DFT results

Q: What does DFT-LDA give for In2BrI (010) (space group Amm2, #38) (9.3 Å film)?
A: The valence band maximum below the vacuum level is 5.18 eV.

Task: estimate the DFT (PBEsol) result for Ba2SbVO6 (space group Pm).
Answer: net magnetic moment μ 0.07 μ_B/atom

Task: estimate the DFT (PBEsol) result for Cs3KP2O6F2 (space group Pmn21, #31).
Answer: ΔEf -2.48 eV/atom

Experiment gives InP (zincblende, F-43m) an electron affinity of 4.38 eV.
Task: estimate the revPBE result for WZ InP (10-10) (14.6 Å film).
Answer: EA 4.16 eV

Q: What does PET-OMat-S (machine-learned potential) give for TeSe (space group P4/mmm, #123)?
A: The mixing enthalpy (reference states: Te and Se, both in space group Cmmm) is -31.27 meV per atom.

Q: What does DFT-LDA give for Si2CGe (space group Cm)?
A: The near-Fermi-level density of states (DOS, window half-width ≈ 0.2 eV) is 0.118 states/eV per atom.

Task: estimate the PET-OMAD-S (machine-learned potential) result for P substituting for S in AsSbSTe2 (space group R3m) (1 in 7).
Answer: substitution energy 0.38 eV

Task: estimate the r2SCAN meta-GGA result for SiGe (space group Pmma, #51).
Answer: a 3.920 angstrom, b lattice parameter 3.925 angstrom and cell length c 5.546 angstrom

When BiSbSe2Te (alloy, R-3m) is measured, the band gap is 0.16 eV (300 K, onset of infrared transmittance).
Q: What does TPSS give for BiSbSe2Te (space group R-3m, #166)?
A: The calculated band gap is 0.38 eV.

Q: What does DFT (PBEsol) give for HfTa4C5 (space group R-3m, #166)?
A: The near-Fermi-level density of states (DOS, window half-width ≈ 0.4 eV) is 0.283 states/eV per atom.

Task: estimate the revPBE result for L12 MgAg3 (111) (7.1 Å film) (remark: doubtful).
Answer: near-Fermi-level density of states (DOS, window half-width ≈ 0.2 eV) 0.398 states/eV per atom

Task: estimate the AM05 result for gamma-Y2Si2O7 (010) (space group P21/c, #14) (16.2 Å film) (remark: doubtful: it includes the strain energy of another functional's geometry).
Answer: surface energy γ 1.11 J/m²